formula  space group  case  functional  remark  result  experiment
KCl  -  -  optB88-vdW  without LO-TO splitting  maximum zone-center phonon frequency (no LO-TO splitting) 152 cm^-1  highest zone-centre phonon = 145.4 cm⁻¹
Pt4GeSi3  Pmn21  -  SevenNet-l3i5 (machine-learned potential)  -  enthalpy of formation -0.6 eV per atom  -
monoclinic ordered In0.75Al0.25N  No. 6  under uniaxial strain of +2% in the [100] direction  r2SCAN  -  cell volume per atom 14 A^3/atom  -
hexagonal WO3  P6/mmm  -  PBE  -  enthalpy of formation -2.1 eV per atom  WO3 (α): formation enthalpy = -842.9 kJ/mol, or -2.184 eV/atom (298 K)
tetragonal C3Si  No. 115  (001) plane strained biaxially by -1%  PBEsol  -  calculated smallest direct gap 1.695 eV  -
orthorhombic LiH2OCl  No. 63  +1.5% biaxial (100) strain at constant perpendicular cell length  PBE  without LO-TO splitting  maximum zone-center phonon frequency (no LO-TO splitting) 3391 cm^-1  -
β-Si3N4  No. 176  under uniaxial strain of +1% in the [0001] direction  PBE  -  cell volume per atom 11 A^3/atom  unstrained Si3N4 (P63/m): volume = 10.40 Å³/atom (295 K, diffraction)
rhombohedral MgScGaO4  No. 160  under uniaxial strain of +1.5% in the [0001] direction  PBE  -  calculated Eg 3.1 eV  -
orthorhombic Ta3Se2  No. 39  -  PBE  -  enthalpy of formation -0.5 eV per atom  -
tetragonal ordered Si0.5Ge0.25Sn0.25  No. 115  +2.4% biaxial (001) strain at constant perpendicular cell length  LDA  -  softest optical mode frequency at q = 0 (negative if unstable) 79.16 cm^-1  -
trigonal TaNbCN  No. 156  (11-20) plane strained biaxially by +1.2%  PET-OMat-S (machine-learned potential)  -  cell volume per atom 14 A^3/atom  -
KLi2CuO2  I4mm  -  MACE-MPA-0 (machine-learned potential)  -  G_VRH 16.79 GPa; Young's modulus (Voigt–Reuss–Hill average) 44.91 GPa; elastic stiffness constant C11 67.35 GPa; elastic stiffness constant C12 37.06 GPa; elastic stiffness constant C13 30.54 GPa; elastic stiffness constant C33 83.76 GPa  -
calcite-type NaNO3  -  -3% biaxial (0001) strain at constant perpendicular cell length  PBE+D3  -  softest optical mode frequency at q = 0 (negative if unstable) 38.00 cm^-1  -
monoclinic ordered Hg0.25Zn0.75Se  No. 8  with the lattice vectors of HgZn3S4  HSE06@PBE  doubtful: the cells may differ in a second way, such as a distortion that only some of them made, so their differences needn't come from the stated change  calculated smallest direct gap 2.021 eV  -
trigonal MoSiC2  No. 156  P3m1 site ordering, fraction of unlike pairs = 25%  r2SCAN  -  average DOS within approximately ±0.4 eV of the Fermi level 0.388 states/eV per atom  -
hexagonal AlY6Li  No. 187  -  r2SCAN  -  average DOS within approximately ±0.2 eV of the Fermi level 1.183 states/eV per atom  -
YGaN2  P3m1  at 3 GPa  GW (G₀W₀@PBEsol)  -  calculated Eg 1.6 eV  -
tetragonal AgAl4  No. 139  -  PBE  -  average DOS within approximately ±0.2 eV of the Fermi level 0.326 states/eV per atom  -
ZrSn3S7Se  -  2D form  AM05  -  valence band maximum below the vacuum level 6.4 eV  -
L12 TiZn3  Pm-3m  -  PBEsol  -  average DOS within approximately ±0.2 eV of the Fermi level 0.776 states/eV per atom; mean magnitude of the group velocity on the Fermi surface 3.580 10⁵ m/s; G_VRH 48.56 GPa; Young's modulus (Voigt–Reuss–Hill average) 127.7 GPa; elastic stiffness constant C11 142.3 GPa; elastic stiffness constant C12 101.3 GPa  -
tetragonal Re3MoO12  No. 123  -  PBEsol  doubtful  average DOS within approximately ±0.4 eV of the Fermi level 0.205 states/eV per atom  -
alpha-Zn3P2  -  (100) plane strained biaxially by -2%  PBEsol  -  cell volume per atom 17 A^3/atom  unstrained Zn3P2 (P42/nmc): volume = 18.59 Å³/atom (diffraction)
tetragonal ordered Al0.4Ga0.6P  No. 119  -  PET-OMat-S (machine-learned potential)  -  enthalpy of formation -0.5 eV per atom  -
orthorhombic Si5C3Ge2  No. 44  under uniaxial strain of +2% in the [001] direction  PET-MAD-S 1.6 (machine-learned potential)  -  cell volume per atom 14 A^3/atom  -
B1 AgCl  -  -  PET-OMat-S (machine-learned potential)  -  cell volume per atom 22 A^3/atom  volume = 21.33 Å³/atom (diffraction)
MoSe2  -  sheet, +1% uniaxial strain in its plane, at right angles to a shortest lattice vector  PBEsol  -  average nearest-neighbor distance ⟨dNN⟩ 2.515 Å; distance between the outermost atomic planes 3.319 Å; shortest Mo–X distance (X in the first shell) 2.515 Å; longest Mo–X distance (X = first-shell neighbor) 2.523 Å; resulting in-plane strain in the transverse direction -0.204 %  -
tetragonal ZrRu2N3  No. 139  -  PBEsol  -  density ρ 8.999 g cm⁻³; average nearest-neighbor distance ⟨dNN⟩ 2.086 Å; cell parameter a 3.052 Å; c-axis length 13.29 Å; mean distance d_avg of the 6 nearest atoms from the Ru site 2.152 Å  -
Ag5CuSn2  Pmm2  -1% biaxial strain in the (010) plane  PBE  -  longest Cu–X distance (X = first-shell neighbor) 3.008 Å; perpendicular strain ε⊥ along the (010) normal 1.143 %  -
orthorhombic FeCoPt2B2  No. 42  -  PBEsol  -  average DOS within approximately ±0.2 eV of the Fermi level 0.710 states/eV per atom; degree of spin polarisation around EF -40.88 %; max. atomic spin moment ms 2.270 μ_B  -
orthorhombic PtNiGe2  No. 31  under uniaxial strain of +1% in the [001] direction  PBEsol  -  density of states at the Fermi energy 0.341 states/eV per atom  -
hexagonal Pd6AlBBi  No. 174  under uniaxial strain of -2.4% in the [0001] direction  r2SCAN  -  strain averaged over the two transverse directions 0.947 %  -
InGa3N4  P3m1  -1% uniaxial strain along [0001]  mBJ  -  hole effective mass (harmonic mean over directions) 0.714 m₀  -